PBE+U run on molybdenum diiodide (MoI₂) (Cmce, no. 64) (remark: it relaxed far from the starting structure) finished: calculated direct band gap = 0.90 eV
AM05 run on tetragonal Pb₂CsBr₅ finished: formation enthalpy = -1.13 eV/atom
PBEsol run on Cr₂K₃P₃S₁₂ (P2₁/c, no. 14) finished: cell parameter a = 9.721 Å, cell parameter along the b axis = 12.316 Å, length of lattice vector c = 19.261 Å, unit-cell angle β = 113.74 degrees
BLYP run on rhombohedral bismuth triiodide (remark: it relaxed far from the starting structure) finished: cell parameter a = 8.132 Å, length of lattice vector c = 37.378 Å [measured: a = 7.516 Å (BiI3 type)]
PBE run on Na₃Li(SO₄)₂·6H₂O (R3c, no. 161) finished: calculated E_g = 5.10 eV
MS2 run on Bi₄Pb₇Se₁₃ (C2/m, no. 12) finished: formation enthalpy = -0.44 eV/atom
r2SCAN0 run on dicalcium cuprate (Ca₂CuO₃) (Immm, no. 71) finished: calculated E_g = 4.44 eV [measured: band gap 1.7 eV (electron spectroscopy)]
revTPSS, Reuss's bound, as under hydrostatic pressure run on brucite magnesium hydroxide (P3̄m1, no. 164) finished: bulk modulus K = 39 GPa [measured: bulk modulus 39.6 GPa (brucite (CdI2-type, trigonal), 300 K, synchrotron powder X-ray diffraction under pressure)]
BEEF-vdW run on zincblende gallium nitride (F4̄3m, no. 216) finished: cell parameter a = 4.565 Å [measured: a = 4.5 Å (cubic)]
HSEsol run on Li2GeO3 (Cmc21) finished: bulk modulus K = 76 GPa
revPBE run on rock-salt MnO (Fm-3m) finished: highest Γ-point phonon frequency including LO-TO splitting = 427 cm-1, long-wavelength LO phonon frequency ω_LO = 427 cm-1 [measured: zone-centre LO phonon 552 cm⁻¹ (infrared reflectivity oscillator fit)]
MS2 run on half-Heusler lithium zinc phosphide finished: volume per atom = 15.3 A^3/atom [measured: volume 16.08 Å³/atom (diffraction)]